Calculated properties

wurtzstannite Cu2HgGeS4 by r²SCAN → volume 19.9 Å^3/atom; vs experiment: Cu2HgGeS4 (I-42m): volume 19.84 Å³/atom (diffraction)
GaSnSbO6 (P42nm) by r²SCAN → volume 11.2 Å^3/atom
Lu3B5O12 (#53) by r²SCAN → volume 9.0 Å^3/atom
MgBe2As2 (P-3m1) by r²SCAN → volume 15.9 Å^3/atom
CdAlSbS (Pca21) by r2SCAN+rVV10 → volume 26.7 Å^3/atom
Ce2In (#194) by r2SCAN+rVV10 → volume 29.4 Å^3/atom
AlV2O4 (Fd-3m) by r²SCAN → volume 10.0 Å^3/atom; vs experiment: volume 9.82 Å³/atom (diffraction)
Li3Rh2Zn4 (#164) by BEEF-vdW → volume 14.1 Å^3/atom
YNi4As (Cmmm) by r²SCAN → volume 13.7 Å^3/atom
palladosilicide (palladium silicide) by GGA-PBEsol → volume 13.9 Å^3/atom; vs experiment: volume 13.94 Å³/atom (diffraction)
Zr4PS5 (#22) by r²SCAN → volume 20.8 Å^3/atom
koutekite (Cu5As2) by r²SCAN → volume 13.4 Å^3/atom; vs experiment: volume 13.57 Å³/atom (diffraction)
BeHfTe (#194) by r2SCAN+rVV10 → volume 20.9 Å^3/atom
Ga11TiSe30 (#1) by r2SCAN+rVV10 → volume 25.1 Å^3/atom
Ag3BiTe4 (P2/m) by r2SCAN+rVV10 → volume 28.9 Å^3/atom
Rb2SeS (Cmcm) by r2SCAN+rVV10 → volume 33.7 Å^3/atom
Ba8IrO2 (#12) by r2SCAN+rVV10 → volume 48.3 Å^3/atom
PbSi26C27 (#216) by r2SCANh → volume 10.5 Å^3/atom
LaAg(CO3)2 (#15) by r2SCAN+rVV10 → volume 13.2 Å^3/atom
alpha-stannous fluoride by r2SCAN+rVV10 → volume 16.7 Å^3/atom; vs experiment: volume 17.76 Å³/atom (diffraction)
K2MoF5 (#62) by r2SCAN+rVV10 → volume 15.8 Å^3/atom
Bi8Al16PoSe31 (P1) by HSEsol → volume 27.0 Å^3/atom
LiCo2S4 (#227) by r²SCAN → volume 15.6 Å^3/atom
Ag2CdSiS4 (#7) by r2SCAN+rVV10 → volume 21.9 Å^3/atom
Pd2AuBi (#51) by r2SCAN+rVV10 → volume 18.0 Å^3/atom
YCuTe2 (P2/m) by r2SCAN+rVV10 → volume 27.5 Å^3/atom
NbAu3 (#123) by r²SCAN → volume 17.5 Å^3/atom
RbNa3Ag8 (R3m) by r²SCAN → volume 21.9 Å^3/atom
LaAuTl2 (#63) by r2SCAN+rVV10 → volume 25.5 Å^3/atom
Ca2Ga2GeO7 (#35) by r²SCAN → volume 13.6 Å^3/atom
ZrAl2Ge (#139) by r²SCAN → volume 17.3 Å^3/atom
YSiI (#164) by r2SCAN+rVV10 → volume 27.4 Å^3/atom